{"compound": "Ge3 Ti5", "space_group": "P63/mcm", "method": "PET-OMat-S (machine-learned potential)", "atomic volume [Å³/atom]": 16.2, "experimental value": "volume 16.06 Å³/atom (diffraction)"}
{"compound": "K1 O2 Sb1", "space_group": "C2/c", "method": "HSE06@PBE", "computed band gap [eV]": 2.87}
{"compound": "AlSi2Se6", "space_group": "C222", "method": "DFT-PBEsol", "atomic volume [Å³/atom]": 32.3}
{"compound": "ordered Mg0.5Zn0.5Se", "space_group": "Pmn21", "method": "DFT-r2SCAN", "directional harmonic mean hole mass ⟨1/mh*⟩⁻¹ [mₑ]": 0.439}
{"compound": "Co6 Pd1", "space_group": "C2/m", "system": "(100) in-plane biaxial strain of -3%, no out-of-plane cell relaxation", "method": "PET-OMat-S (machine-learned potential)", "strain energy per atom [meV atom⁻¹]": 20.08, "mean in-plane stress σ∥ (positive = tensile) [GPa]": -7.546}
{"compound": "Mg1 O2 Sn1", "space_group": "P4mm", "method": "DFT (LDA)", "atomic volume [Å³/atom]": 16.5}
{"compound": "O2 V1", "space_group": "I4/mmm", "system": "(100)-plane biaxial strain: +1%", "method": "DFT-PBEsol", "computed band gap [eV]": 0.00, "experimental value": "unstrained O2 V1 (phase not stated): band gap 0.6 eV (approximate value)"}
{"compound": "ordered Sn0.5Ge0.25Si0.25O2", "space_group": "Cmmm", "method": "DFT-PBEsol", "unit cell dimension a [Å]": 6.362, "b [Å]": 6.491, "c [Å]": 6.021, "ρ_calc [g/cm3]": 6.226, "mean nearest-neighbor separation [Å]": 1.865}
{"compound": "Pt2 Si1", "space_group": "I4/mmm", "system": "(001)-plane biaxial strain: +1%", "method": "DFT-PBE", "atomic volume [Å³/atom]": 16.0, "experimental value": "unstrained Pt2 Si1 (I4/mmm): volume 15.49 Å³/atom (diffraction)"}
{"compound": "Co7 Ge6 V4", "space_group": "Im-3m", "method": "DFT (LDA)", "net magnetic moment μ [μB/atom]": 0.29}
{"compound": "corundum-type In2O3", "method": "DFT-PBE", "atomic volume [Å³/atom]": 13.5, "experimental value": "volume 12.61 Å³/atom (diffraction)"}
{"compound": "ordered ZrBr2.5Cl1.5", "space_group": "P1", "system": "(010)-plane biaxial strain: +1.2%", "method": "PBE+D3(BJ)", "remark": "doubtful", "directional harmonic mean hole mass ⟨1/mh*⟩⁻¹ [mₑ]": 1.700}
{"compound": "Ga1 Ge2 Sb1 Te5", "space_group": "P3m1", "system": "(0001)-plane biaxial strain: -1.5%", "method": "rev-vdW-DF2", "atomic volume [Å³/atom]": 27.9}
{"compound": "Mo1 Pt2 Se8 Ta1", "space_group": "P-6m2", "system": "uniaxial [1-100] strain of +1.6%, laterally clamped", "method": "r²SCAN+rVV10", "mean nearest-neighbor separation [Å]": 2.553, "shortest Se–neighbor distance in the first coordination shell [Å]": 2.503, "longest Se–neighbour distance in the first coordination sphere [Å]": 2.608}
{"compound": "Cd1 Pb1 Se2", "space_group": "Cm", "method": "DFT-PBEsol", "ρ_calc [g/cm3]": 7.858, "mean nearest-neighbor separation [Å]": 2.874, "unit cell dimension a [Å]": 21.52, "b [Å]": 4.161, "c [Å]": 7.170, "cell angle beta (conventional cell) [degrees]": 109.4}
{"compound": "defect chalcopyrite ZnGa2Te4", "space_group": "I-4", "method": "HSE06@PBE", "computed Eg^dir [eV]": 1.674, "experimental value": "band gap 1.35 eV (defect chalcopyrite, 298 K, structure assignment uncertain)"}